{"formula": "orthorhombic MoI2", "sg": "Cmce", "xc": "BLYP", "remark": "it relaxed far from the starting structure", "magnetic moment per atom [μB per atom]": 0.0}
{"formula": "orthorhombic Ba3Gd2P4S16", "sg": "Pbcn", "xc": "r2SCAN+D4", "remark": "in its own antiferromagnetic order", "magnetic moment per atom [μB per atom]": 0.0}
{"formula": "Zr5Ge3", "sg": "P63/mcm", "xc": "LAK", "magnetic moment per atom [μB per atom]": 0.0}
{"formula": "perovskite GdScO3", "xc": "HSE06", "remark": "in its own antiferromagnetic order", "magnetic moment per atom [μB per atom]": 0.0}
{"formula": "GdPd", "sg": "Cmcm", "xc": "revPBE+D3", "remark": "in its own antiferromagnetic order", "magnetic moment per atom [μB per atom]": 0.0}
{"formula": "monoclinic Gd(NO3)(OH)2", "sg": "P21", "xc": "r²SCAN", "magnetic moment per atom [μB per atom]": 0.8}
{"formula": "spinel ZnCr2S4", "sg": "Fd-3m", "xc": "RPBE", "remark": "in its own antiferromagnetic order", "magnetic moment per atom [μB per atom]": 0.0, "experiment": "saturation moment per atom 0.8571 μB (single crystal, in a saturating field, 1.5 K, pulsed-field magnetisation)"}
{"formula": "Ce3Pd3Bi4", "sg": "I-43d", "xc": "vdW-DF3-opt2", "magnetic moment per atom [μB per atom]": 0.0}
{"formula": "monoclinic CrF2", "sg": "P21/c", "xc": "r2SCAN+U", "magnetic moment per atom [μB per atom]": 1.3}
{"formula": "tetragonal Na2MnGe2Se6", "sg": "I4/mcm", "xc": "LAK", "remark": "in its own antiferromagnetic order", "magnetic moment per atom [μB per atom]": 0.0}
{"formula": "L12 FePt3", "sg": "Pm-3m", "xc": "revPBE", "remark": "in its own antiferromagnetic order", "magnetic moment per atom [μB per atom]": 0.0, "experiment": "FePt3 (disordered fcc, Fm-3m): saturation moment per atom 1 μB (disordered by cold working, low temperature)"}
{"formula": "L10 TiRh", "xc": "MS2", "magnetic moment per atom [μB per atom]": 0.0}
{"formula": "cubic CeRh3", "sg": "Pm-3m", "xc": "PBE", "magnetic moment per atom [μB per atom]": 0.0}
{"formula": "C15 LuRh2", "sg": "Fd-3m", "xc": "HSEsol", "magnetic moment per atom [μB per atom]": 0.0}
{"formula": "B2 LuIr", "sg": "Pm-3m", "xc": "vdW-DF-cx", "magnetic moment per atom [μB per atom]": 0.0}
{"formula": "B20 FeGe", "sg": "P213", "xc": "PBE+D3", "magnetic moment per atom [μB per atom]": 0.5, "experiment": "saturation moment per atom 0.5 μB (cubic B20)"}